{"formula": "Cd2SSe", "sg": "R-3m", "xc": "PET-MAD-S 1.6 (machine-learned potential)", "volume [Å³ per atom]": 21.5}
{"formula": "rock-salt YN", "case": "-3% uniaxial strain along [110]", "xc": "PBEsol", "volume [Å³ per atom]": 14.1, "measured": "unstrained YN (Fm-3m): volume 14.65 Å³/atom (diffraction)"}
{"formula": "NbHfCN", "sg": "R3m", "xc": "r²SCAN", "volume [Å³ per atom]": 11.5}
{"formula": "B20 CoGe", "sg": "P213", "xc": "PBEsol", "volume [Å³ per atom]": 12.0}
{"formula": "NiAgIn", "sg": "P63/mmc", "xc": "PBE", "volume [Å³ per atom]": 17.1}
{"formula": "ordered SnSe0.25S0.25Te0.5", "sg": "P4/mmm", "xc": "LDA", "volume [Å³ per atom]": 28.2}
{"formula": "InBAs2", "sg": "R3m", "xc": "r²SCAN", "volume [Å³ per atom]": 20.8}
{"formula": "TiWO5", "sg": "Amm2", "case": "-4.5% biaxial strain in the (100) plane", "xc": "PET-OMat-S (machine-learned potential)", "volume [Å³ per atom]": 12.3}